According to PBE, matlockite-type TbOCl has a V/N of 17 A^3/atom.

According to r2SCAN+U+rVV10, Rb2VBr4F2 [I4/mmm] has a V/N of 28 A^3/atom.

According to r2SCAN, Li2MgPb5 [C2/m] has a V/N of 27 A^3/atom.

According to r2SCAN, Zn<sub>2</sub>IrEuSb [I4mm, no. 107] has a V/N of 21 A^3/atom.

According to r2SCAN, BaZnTl [P63/mmc] has a V/N of 32 A^3/atom.

According to r2SCAN, HfYCaB<sub>6</sub> [P6mm, no. 183] has a V/N of 11 A^3/atom.

According to r2SCAN, MnVSb<sub>4</sub> [I422, no. 97] has a V/N of 21 A^3/atom.

At the PBE level, CdF<sub>3</sub> [Im-3, no. 204] shows a V/N of 19 A^3/atom.

According to r2SCAN, Sc<sub>2</sub>CS [P6<sub>3</sub>/mmc, no. 194] has a V/N of 15 A^3/atom.

At the LAK level, ST12 Si shows a V/N of 19 A^3/atom. Experimentally, Si (Fd-3m) has a volume of 20.02 Å³/atom (300 K, diffraction).

According to r2SCAN+U, V<sub>4</sub>MgO<sub>5</sub> [R3m, no. 160] has a V/N of 10 A^3/atom.

According to r2SCAN+rVV10, ZnPt<sub>2</sub>K [R-3m, no. 166] has a V/N of 25 A^3/atom.